DFT results

formula & space group & system & measured & method & remark & result \\
\hline
Fe2P-type Pd₂Ge & - & - & - & DFT-r2SCAN & - & minimum over directions of the r2SCAN phonon-limited resistivity ρ at 300 K 14.08 micro-ohm cm; ratio of the largest to the smallest principal resistivity calculated with r2SCAN 1.3; phonon-limited resistivity at 77 K from the Ziman formula (r2SCAN) 3.46 micro-ohm cm; temperature coefficient of the phonon-limited resistivity at 300 K in r2SCAN 0.35 % per K; Drude transport lifetime τ_tr at T = 300 K 12.3 fs; r2SCAN plasma frequency 4.89 eV \\
Zr₂SnC MAX phase & P6₃/mmc, hexagonal & - & - & DFT-PBEsol & - & ρ_ph(300 K) along the most conductive axis 14.62 micro-ohm cm; resistivity anisotropy ρ_max/ρ_min 1.79; phonon-limited electrical resistivity at 77 K from the Ziman formula 2.37 micro-ohm cm; phonon-limited TCR at 300 K 0.39 % per K; Drude transport lifetime τ_tr at T = 300 K 12.8 fs; plasma frequency (PBEsol) 4.72 eV \\
antiperovskite Mn3SnN & Pm-3m & - & ordered moment 2.5 μB (powder, for Mn, 250 K, neutron diffraction), saturation moment per atom 0.396 μB (perovskite, ferromagnetic, per Mn atom) & DFT-r2SCAN & the magnetic order is undecided & max. atomic moment 3.17 μB; saturation magnetization 0.00 T; modulus of the electron spin polarization P(E_F) 0.0 %; min(E_non-FM) − E_FM -195 meV per magnetic atom \\
Sb₂O₂(CO₃) & C222₁, orthorhombic & - & - & DFT-HSE06 & - & calculated minimum direct energy gap 3.71 eV \\
SrMg2Sn2 & P4/nmm & - & - & r2SCAN+rVV10 & - & formation energy -0.51 eV/atom \\
Zn2SeBr2 & P-4m2 & - & - & HSE06+D3 & - & calculated band-gap energy 3.30 eV \\
ordered Ba₀.₂₅Sr₀.₇₅Cu₂O₄ & Pmmm, orthorhombic & - & - & DFT-r2SCAN & - & mass per unit volume 4.81 g/cm^3; signed distance to the hull of all other phases (positive above) 13 meV per atom; cohesive energy (E_coh) 4.45 eV/atom \\
SbSeBr & Pnma, orthorhombic & - & - & a calculation of effective masses (r2SCAN on HSE06's structure, without spin-orbit coupling) & - & mean hole effective mass m_h* 2.80 m0; electron DOS mass 1.35 m0; m*_e along the lightest axis 0.24 m0; heaviest principal electron mass 1.03 m0; interband spacing to the next-higher band at the electron band edge 0.09 eV; density of states effective mass of holes m_dh 5.12 m0 \\
Ga₂Al₄Si₅P₅ & P4̄m2, tetragonal & - & - & DFT-r2SCAN & - & net magnetic moment μ 0.00 μ_B/atom \\
CaZn(SeO₃)₂ & P2₁/c, monoclinic & - & - & DFT-r2SCAN & - & formation energy -1.57 eV/atom \\
CuZnPS₄ & I4̄, tetragonal & - & - & DFT-HSE06 & - & formation energy -0.52 eV/atom \\
CuAuSn₂ & P3̄m1, trigonal & - & - & DFT-r2SCAN & - & ρ_ph(300 K) along the most conductive axis 7.25 micro-ohm cm; resistivity anisotropy ρ_max/ρ_min 1.45; phonon-limited resistivity at 77 K from the Ziman formula (r2SCAN) 1.71 micro-ohm cm; temperature coefficient of the phonon-limited resistivity at 300 K in r2SCAN 0.343 % per K; r2SCAN Drude scattering time τ at 300 K 10.0 fs; r2SCAN plasma frequency 7.80 eV \\
MgPd₂In₂ & P3̄m1, trigonal & - & - & r2SCAN+rVV10 & - & formation energy -0.60 eV/atom \\
thortveitite-type Mg₂As₂O₇ & C2/m, monoclinic & - & - & DFT-HSE06 & - & calculated band-gap energy 5.58 eV \\
RaBaNi2O6 & P-6m2 & - & - & DFT-r2SCAN & - & mass per unit volume 7.03 g/cm^3; signed distance to the hull of all other phases (positive above) 4 meV per atom; cohesive energy (E_coh) 4.91 eV/atom \\
WAl5 & P6322 & - & WAl5 (δ, hexagonal MoAl5-type): density 5.71 g/cm³ (X-ray) & DFT-r2SCAN & - & mass per unit volume 5.84 g/cm^3; signed distance to the hull of all other phases (positive above) -25 meV per atom; cohesive energy (E_coh) 4.50 eV/atom; DOS at the Fermi level 0.15 per eV per atom \\
Ga₃SbP₂ & Imm2, orthorhombic & - & - & DFT-HSE06 & - & average volume per atom 22.9 Å³ per atom \\
(HF)(NF₃) & Cmc2₁, orthorhombic & - & - & DFT-r2SCAN & - & average volume per atom 12.8 Å³ per atom \\
K₂BaBiH & P4/mmm, tetragonal & - & - & DFT-r2SCAN & - & average volume per atom 32.5 Å³ per atom \\
BaRu₂Sn₂ & Fddd, orthorhombic & - & - & DFT-r2SCAN & - & average volume per atom 25.2 Å³ per atom \\
TiNF & Imma, orthorhombic & - & - & r2SCAN+rVV10 & - & mass per unit volume 3.62 g/cm^3; signed distance to the hull of all other phases (positive above) 175 meV per atom; cohesive energy (E_coh) 5.93 eV/atom \\
NaSb₃O₄Cl₂ & Amm2, orthorhombic & - & - & DFT-HSE06 & - & calculated band-gap energy 2.85 eV \\
Pd₂BeZn & P4/mmm, tetragonal & - & - & DFT-PBEsol & - & mass per unit volume 9.66 g/cm^3; DOS at the Fermi level 0.21 per eV per atom \\
TeO₂ & Pmc2₁, orthorhombic & - & TeO2 (P41212): volume 14.70 Å³/atom (diffraction) & r2SCAN+rVV10 & - & average volume per atom 15.1 Å³ per atom \\
K₂PdO₂ & Immm, orthorhombic & - & density 4.436 g/cm³ (X-ray density, X-ray diffraction) & r2SCAN+rVV10 & - & mass per unit volume 4.56 g/cm^3; signed distance to the hull of all other phases (positive above) -88 meV per atom; cohesive energy (E_coh) 3.63 eV/atom \\
Zn₃TeO₆ & R3, rhombohedral & - & - & DD-r2SCANH with spin-orbit coupling & - & DD-r2SCANH minimum direct gap minus fundamental gap 0.04 eV \\
HfTiCCl₂ & P2₁/m, monoclinic & wavelength: 633, thickness: 10 & - & PBEsol, from the optical spectrum & - & Drude plasma frequency 2.21 eV \\
CaCu₅ & P6/mmm, hexagonal & - & - & anisotropic Eliashberg theory in PBEsol & - & anisotropic Eliashberg T_c 0.0 K \\
beta-CdUO₄ & - & temperature: 600, doping: 20 & - & DFT-r2SCAN & - & electron m*_cond at n = 10²⁰ cm⁻³ and 600 K 13.54 m0; complexity factor N_v*K* at an electron doping level of 10²⁰ cm⁻³ and T = 600 K 0.3; maximum n-type power factor along the best axis at 600 K (τ = 10 fs) 29.5 μW/(cm K²); hole m*_cond at p = 10²⁰ cm⁻³ and 600 K 6.15 m0; Fermi surface complexity factor at 600 K for a hole concentration of 10²⁰ cm⁻³ 1.0; maximum p-type power factor along the best axis at 600 K (τ = 10 fs) 45.9 μW/(cm K²) \\
Li₂BaGe₂ & I4/mmm, tetragonal & - & - & isotropic Eliashberg theory in PBEsol & - & superconducting T_c within the isotropic approximation to Eliashberg theory 1.4 K \\
GaAlO₃ & R3̄, rhombohedral & - & GaAlO3 (alloy, R-3c): band gap 6.45 eV (film, XPS energy-loss onset) & DFT-HSE06 & - & calculated band-gap energy 6.05 eV \\
ordered Na₀.₅Li₀.₅I & I4̄2d, tetragonal & - & - & DFT-r2SCAN & without LO-TO splitting & maximum zone-center phonon frequency (no LO-TO splitting) 286 cm^-1 \\